First-principles data

Mn3Ge2Sb [Cmcm], double counting: fixed, kelvin: 600 by PBEsol+DMFT at 600 K with a fixed double counting, paramagnetic → charge gap of the paramagnetic DMFT solution 0.0 eV, largest dynamically screened local magnetic moment along a single axis in the paramagnetic phase (DMFT) 3.0 μB, largest equal-time local moment along one axis in DMFT 3.26 μB
GdRhH3 [Pm-3m] by r²SCAN → theoretical density 8.82 g cm⁻³, atomization energy per atom 3.91 eV/atom, total density of states (TDOS) at E_F 0.31 per eV per atom
Cr2V3Se6 [R3] by r²SCAN → calculated E_g (direct) 0.40 eV
BaSrBi2O6 [R3] by HSE06 → calculated E_g (direct) 2.17 eV, theoretical density 7.65 g cm⁻³, energy relative to competing phases 21 meV atom⁻¹
LaCo4Ni [P-6m2] by PBE → formation energy -0.05 eV/atom
LaSiP3 [P1] by r²SCAN → theoretical density 3.96 g cm⁻³, energy relative to competing phases 49 meV atom⁻¹, atomization energy per atom 4.58 eV/atom, total density of states (TDOS) at E_F 0.10 per eV per atom
BiSeI [Pnma] by HSE06+D3 → volume per atom 30.5 A^3/atom [experimental value: volume = 32.34 Å³/atom (293 K, diffraction)]
P2O2F4 [P21/m] by PBE+D3 → magnetic moment 0.00 Bohr magnetons per atom
Mn3Cu6Ge4 [P6/mmm] by r²SCAN → calculated electronic band gap 0.00 eV
Hf7Ni6Sn7 [Amm2] by PBE → theoretical density 10.38 g cm⁻³, energy relative to competing phases 45 meV atom⁻¹, atomization energy per atom 5.33 eV/atom, total density of states (TDOS) at E_F 0.14 per eV per atom
ZrFe6Ge6 [P6/mmm] by PBE → magnetic moment 0.00 Bohr magnetons per atom
Mg2SnP2Te [I-4m2] by r²SCANh → volume per atom 27.3 A^3/atom